DFT results

We ran r2SCANh on tetragonal BaHfN2 (space group P4/nmm, tetragonal) and found that its net spin moment is 0.00 Bohr magnetons per atom.

We ran LDA on hexagonal Hf5NiSn3 (space group P6_3/mcm, hexagonal) (compare: mixture) and found that its volume V calculated within the local density approximation (LDA) is 19.27 Å^3/atom and its E_f (LDA) is -0.496 eV/atom.

When the (114) surface of Pd4Au3Zn (space group I4/mmm) is calculated with r2SCAN (remark: on (114), next to Pd), the r2SCAN E_act for H2S_ads dissociation is 0.17 eV, the H2S dissociated-state energy with the fragments next to each other (r2SCAN meta-GGA) is -1.35 eV and the TS energy for H2S bond scission calculated with the r2SCAN meta-GGA is -0.619 eV.

When tetragonal Nb8Ta (110) (space group I4/mmm, tetragonal) is calculated with r2SCAN (remark: on (110), next to Nb), the r2SCAN E_act for H2O_ads dissociation is 0.16 eV, the H2O dissociated-state energy with the fragments next to each other (r2SCAN meta-GGA) is -3.14 eV and the TS energy for H2O bond scission calculated with the r2SCAN meta-GGA is -0.508 eV.

When monoclinic Ca7NbO32Sn16 (space group Cm, monoclinic) is calculated with r2SCANh, the E_form is -2.01 eV/atom.

In experiments on BaMg2Sb2 (P-3m1), the volume is 31.92 Å³/atom (diffraction). We ran r2SCAN+rVV10 on trigonal BaMg2Sb2 (space group P-3m1, trigonal) and found that its V/N is 32.1 Å^3/atom.

When cubic Co2ScZr3 (space group Fd-3m, cubic) is calculated with r2SCAN, the bulk modulus B0 is 102 GPa.

We ran r2SCAN on tetragonal AsRh3Y (space group I4mm, tetragonal) and found that its net spin moment is 0.00 Bohr magnetons per atom.